Computed values

When the (001) surface of Al (Fm-3m) (4.0 Å film) is calculated with DFT (LDA), the mean nearest-neighbor separation is 2.817 Å, the distance between the top and bottom atomic planes of the slab is 2.062 Å and the minimum interatomic distance is 2.817 Å.
When Ni2PdAu (Pmm2) is calculated with DFT-PBEsol, the max. atomic spin moment ms is 0.738 Bohr magnetons.
We ran DFT-PBEsol on monoclinic Ge1 N4 Sn2 (Pm, no. 6) and found that its mean bond length at the Sn site for 4-fold coordination is 2.035 Å.
We ran LAK on a 2D sheet of rhombohedral C (R-3m, no. 166) (1-layer-thick film) and found that its computed bandgap energy is 0.0 eV. Measurements on C (graphene) find a band gap of 0.5 eV (monolayer, film, epitaxial layer periodically bonded to SiC substrate, grown at 1360 C; not free-standing graphene, angle-resolved photoemission).
When a neutral W vacancy (site 1 of 2) in W2MoReS8 (Pmm2) (24-atom cell) is calculated with DFT-r2SCAN (remark: doubtful), the DOS within ~0.4 eV of EF is 0.517 states/eV per atom.
We ran DFT-PBE on rhombohedral Al1 Ga1 In2 O6 (R3, no. 146) and found that its heat of formation is -1.9 eV per atom.
We ran DFT-PBE on cubic Ag3 Hg1 Li12 (Pm-3m, no. 221) (remark: doubtful) and found that its mixing energy relative to HgLi3 and AgLi3 in the Fm-3m structure is 4.935 meV/atom.
When a 2D sheet of rhombohedral Ge1 Sb2 Se1 Te3 (R3m, no. 160) (1-layer-thick film) is calculated with r2SCAN+rVV10 (remark: doubtful: it includes the strain energy of another functional's geometry), the cleavage energy is 0.3 J m⁻².
When Sb incorporated on the S sublattice in orthorhombic Ag4 S1 Se1 (Amm2, no. 38) (1-in-4 replacement) is calculated with DFT-PBE (remark: doubtful), the net spin magnetic moment per cell is 0.027 Bohr magnetons and the max. atomic spin moment ms is 0.003 Bohr magnetons.
When Ba2MnCoO6 (P-3m1) is calculated with DFT-r2SCAN, the volume is 13 A^3/atom.
We ran HSE06@PBE on trigonal Hg1 Mg3 S1 Te3(11-20) surface (P3m1, no. 156) (film thickness 4.5 Å) and found that its electron affinity χ is 3.0 eV.
When rhombohedral Cd1 Ga4 Mg1 O8 (R3m, no. 160) is calculated with DFT-r2SCAN, the computed bandgap energy is 2.0 eV.
We ran DFT-PBEsol on wurtzite CdSe(11-20) surface (P63mc, no. 186) (film thickness 8.6 Å) and found that its ionization potential is 5.8 eV. In the lab, CdSe (P63mc) shows an ionisation energy of 6.62 eV (photoemission).
We ran rev-vdW-DF2 on orthorhombic Cl1 Ge1 P1 Sn1 (Pmn21, no. 31) and found that its directional harmonic mean hole mass ⟨1/mh*⟩⁻¹ is 0.461 m₀.
We ran rSCAN on zincblende SiGe(110) surface (F-43m, no. 216) (21.8 Å film with H-terminated surfaces) and found that its electron affinity χ is 3.6 eV.
We ran r2SCAN+D3(BJ) on Ta substituting for Ge in GeSSe (P3m1) (1 in 9) and found that its lattice parameter a is 3.526 Å, its cell parameter along the c axis is 6.054 Å, its mean distance between the dopant and its 6 nearest neighbours is 2.520 Å and its change in cell volume per atom is 2.635 %.
When a sheet of B4N3P (R-3m) (3 layers) is calculated with r2SCAN+D3(BJ), the cleavage energy is 0.3 J m⁻².
When monoclinic Mg1 O2 Zn1 (C2/m, no. 12) is calculated with SevenNet-0 (machine-learned potential), the heat of formation is -2.0 eV per atom.
When the (001) surface of Au4Ag (Immm) (14.7 Å film) is calculated with PBE+D3(BJ), the work function is 4.9 eV.
We ran DFT-PBEsol on a neutral Al antisite on the P site in monoclinic Al3 As3 In1 P1 (Pm, no. 6) (periodic cell with 32 atoms) and found that its mean outward relaxation of the nearest neighbours around the defect is 0.155 Å and its largest displacement of a host atom is 0.164 Å.
When rutile VO2(001) surface (P42/mnm, no. 136) (film thickness 7.0 Å) is calculated with AM05, the total magnetic moment per atom is 0.2 Bohr magnetons per atom.
When hexagonal Bi1 Li3 (P63/mmc, no. 194) is calculated with PET-MAD-S 1.6 (machine-learned potential), the heat of formation is -0.6 eV per atom. Experimentally, Bi1 Li3 (Fm-3m) has a formation enthalpy of -234 kJ/mol.
We ran DFT-PBE on orthorhombic Mo1 Ta1 W1(010) surface (Fmm2, no. 42) (film thickness 6.9 Å) and found that its mean nearest-neighbor separation is 2.736 Å, its distance between the top and bottom atomic planes of the slab is 4.688 Å and its minimum interatomic distance is 2.707 Å.
We ran revPBE+U on monoclinic Mg3 Mn1 O4 (C2/m, no. 12) and found that its max. atomic spin moment ms is 4.633 Bohr magnetons.